Computed values

Compound & Case & Method & Remark & Largest local spin magnetic moment μ_spin [μB] & experimental value \\
\hline
β-CrO4P & -1.5% (001) biaxial strain & PBE0 & not the ground state & 2.891 & CrO4P (Cmcm): ordered moment 2.55 μB (for Cr, give or take 0.1, at 5 K, by neutron diffraction, on a powder) \\